When a sheet of CdBr2 (-0.75% biaxial strain in its plane) is calculated with DFT (r2SCAN), the conduction band minimum below the vacuum level is 3.60 eV.
We ran GFN1-xTB (tight binding) on GaP (gallium phosphide) [R3̄m] ((0001)-plane biaxial strain: +2.4%) and found that its cell volume per atom is 24.4 Å^3/atom. When unstrained GaP (F-43m) is measured, the volume is 20.24 Å³/atom (diffraction).
When TaTiO₄ [Cmmm] is calculated with DFT (PBEsol), the net magnetization is 0.10 μ_B/atom.
We ran DFT (PBE) on B₂AlAs₃ [Imm2] and found that its cell volume per atom is 16.8 Å^3/atom.
When SnSi3O8 [Immm] (-1.5% biaxial strain in the (010) plane) is calculated with DFT (PBE), the computed minimum direct energy gap is 3.638 eV.
We ran DFT (r2SCAN) on HgBaGeSe₄ [Ama2] (sheared by +3.6% between the [001] and [010] axes) and found that its average nearest-neighbor distance ⟨dNN⟩ is 2.530 Å, its shortest center-to-vertex distance in the Se coordination polyhedron is 2.323 Å and its longest Se–X distance (X = first-shell neighbor) is 2.578 Å.
We ran rev-vdW-DF2 on MoWO₆ [P2₁/m] (uniaxial strain ε = -1% along [001]) and found that its orientationally averaged effective hole mass (harmonic average) is 1.769 m0, its strain energy is 0.273 meV/atom and its uniaxial tensile stress (negative in compression) is -0.247 GPa.
When LiInTe₂ (lithium indium telluride) [P4̄m2] is calculated with DFT (PBE) (remark: doubtful), the mean high-frequency relative permittivity is 7.762.
We ran DFT (PBE) on 4H-silicon carbide [P6₃mc] ((0001)-plane biaxial strain: +0.75%) and found that its unit cell dimension a is 3.117 Å, its c lattice constant is 10.11 Å, its mass density is 3.129 g/cm^3, its average nearest-neighbor distance ⟨dNN⟩ is 1.903 Å, its shortest center-to-vertex distance in the C coordination polyhedron is 1.900 Å and its longest C–X distance (X = first-shell neighbor) is 1.907 Å. In experiments on unstrained SiC (4H, P63mc), a = 3.081, c = 10.085 Å and the density is 3.211 g/cm³.
We ran DFT (LDA) on AlGaBAs₃ [P3m1] ((0001)-plane biaxial strain: +1.6%) and found that its strain energy is 5.415 meV/atom and its mean in-plane stress (negative in compression) is 2.751 GPa.
We ran GLLB-SC on vacancy-ordered double perovskite rubidium hexabromostannate ((001)-plane biaxial strain: -2.25%) and found that its conduction-band effective mass is 0.39 m0.
We ran rigid-ion Morse (force field) on rutile germania [P4₂/mnm] and found that its cell volume per atom is 9.4 Å^3/atom. When GeO2 (P42/mnm) is measured, the volume is 9.26 Å³/atom (diffraction).